Experiment gives SiTe (amorphous) an optical gap of 1.24 eV (mobility edge to mobility edge transition, pump-probe reflectivity). We ran evGW@r2SCAN on SiTe [Cmc21] and found that its theoretical bandgap is 1.23 eV. We ran DD-RSH-CAM on SbI₃Br₂Cl₆ [P-1, no. 2] (at a pressure of 4.5 GPa) and found that its theoretical bandgap is 2.33 eV. When BaWAs3 [C2/m] (at 4.5 GPa) is calculated with TM, the theoretical bandgap is 0.00 eV. When V₂Hf₂CN₂ [Imm2, no. 44] is calculated with DFT-LDA, the theoretical bandgap is 0.00 eV. When ordered Si₀.₇₅Ge₀.₂₅O₂ [P1, no. 1] is calculated with DFT (PBEsol), the theoretical bandgap is 4.82 eV. When ZnS (P63mc) is measured, the band gap is 3.85 eV (4H). When 4H-ZnS is calculated with HSE12, the theoretical bandgap is 3.82 eV. When Ba2STe [R3m] is calculated with DFT (PBEsol), the theoretical bandgap is 1.55 eV. We ran r2SCAN+SOC on In₃AsSb₂ [P3m1, no. 156] (in the unit cell of In₃PSb₂) and found that its theoretical bandgap is 0.00 eV. We ran r2SCAN meta-GGA on CaB₂HfO₆ [R-3c, no. 167] ((0001) in-plane biaxial strain of -2.4%) and found that its theoretical bandgap is 5.67 eV. We ran HSE06 hybrid DFT on NbLaBa₂O₆ [C2/m, no. 12] and found that its theoretical bandgap is 4.62 eV. When ZnGaInO4 (R-3m) is measured, the band gap is 3.27 eV (powder, optical gap). When ZnGaInO₄ [R3m, no. 160] is calculated with r2SCAN meta-GGA, the theoretical bandgap is 1.77 eV. When CdBe7S5Se3 [P3m1] (+1% biaxial strain in the (0001) plane) is calculated with DFT (PBEsol), the theoretical bandgap is 1.86 eV. We ran HSE06 hybrid DFT on Pt₃Ca₂Sb [R-3m, no. 166] and found that its theoretical bandgap is 0.00 eV. When ZrZn₂O₄ [Imma, no. 74] is calculated with TASK, the theoretical bandgap is 3.60 eV. We ran DFT (PBEsol) on Bi₄InTl₃Ba₄ [Cm, no. 8] (in the unit cell of Ba₄Tl₃InSb₄) and found that its theoretical bandgap is 0.62 eV. Measurements on GaAs (zincblende, F-43m) find a band gap of 1.43 eV. When SC16 GaAs is calculated with PBEsol+D3(BJ), the theoretical bandgap is 0.00 eV.